DFT results

formula  space group  system  method  remark  ω$_{max}$(Γ) [1/cm]  experimental value
AgBi$_3$S$_6$  No. 2  uniaxial strain ε = +1.6% along [010]  PET-OMat-S (machine-learned potential)  without LO-TO splitting  298  -
NiAlSb  F-43m  -  HSE06  without LO-TO splitting  242  -
tetragonal Ta₈CuRuRh₂ intermetallic  I4/mmm  in the unit cell of Zr₈CuRuRh₂  r2SCAN  without LO-TO splitting  135  -
baddeleyite-type TiO$_2$  -  biaxially strained by +3% in the (001) plane  PET-MAD-S 1.6 (machine-learned potential)  doubtful; without LO-TO splitting  787  unstrained TiO2 (rutile, P42/mnm): highest zone-centre phonon 826 cm⁻¹ (B2g, highest Raman-active mode)
VZn$_3$  No. 225  -  HISS  without LO-TO splitting  230  -
BAlAs$_2$  No. 25  +3% (001) biaxial strain, out-of-plane dimension fixed  r2SCAN  without LO-TO splitting  594  -
In$_7$P$_3$As$_4$  No. 160  -  PET-OMAD-S (machine-learned potential)  without LO-TO splitting  320  -
WSSe  No. 160  -  BEEF-vdW  without LO-TO splitting  404  WSSe (Janus 2H-type monolayer, P3m1): highest zone-centre phonon 423 cm⁻¹ (monolayer, 10 K, Raman)